| formula | symmetry | system | method | calculated band gap Eg [eV] | observed |
|---|---|---|---|---|---|
| Li2SiSSe2 | Imm2 | - | r²SCAN | 0.88 | - |
| gold gallium selenide (AuGaSe₂) | P4₂/m, no. 84 | +2% (110) biaxial strain | MGGAC | 3.07 | - |
| potassium strontium rhodium fluoride (KSrRhF₆) | P312, no. 149 | +1% (112̄0) biaxial strain | HSE06 | 4.51 | - |
| calcium tin sulfide (CaSn₂S₃) | P3̄m1, no. 164 | at the lattice parameters of CaSn₂Se₃ | HSE06 | 1.19 | - |
| magnesium lead zinc selenide (MgPb₂ZnSe₄) | P4̄2m, no. 111 | at the lattice parameters of MgCd₂ZnSe₄ | HSE06 | 0.58 | - |
| CaCoAuGe2 | F222 | - | LDA | 0.00 | - |
| In3GaTeSeS2 | Pm | - | DSH | 1.87 | - |
| indium gallium nitride (InGa₃N₄) | Pmm2, no. 25 | under an applied pressure of 16 GPa | mBJ | 2.31 | In0.25Ga0.75N (alloy, wurtzite, P63mc): band gap = 2.71 eV (film, spectroscopic ellipsometry) |
| WAl5 | R32 | +3.6% uniaxial strain along [1-100] | HISS | 0.00 | - |
| AsCl₂PTe₂ | Pm, no. 6 | - | PBEsol+D3 | 0.97 | - |
| YScN2 | Pmmn | -0.75% biaxial strain in the (001) plane | HSE06 | 0.93 | - |
| ZrNi2Cu3 | Cmmm | - | HSE06 | 0.00 | - |
| PdTe3Se2 | P2/m | - | HSE06 | 0.00 | - |
| Ga₂S₂Te | I4₁md, no. 109 | - | GW (G₀W₀@HSE06) | 3.76 | - |
| stannite Cu2CdSiTe4 | I-42m | +2% biaxial strain in the (110) plane | HSE06 | 1.10 | - |
| copper aluminum tin selenide (CuAlSnSe₄) | I4̄, no. 82 | - | TASK | 1.29 | CuAlSnSe4 (tetragonal): band gap = 1.9 eV |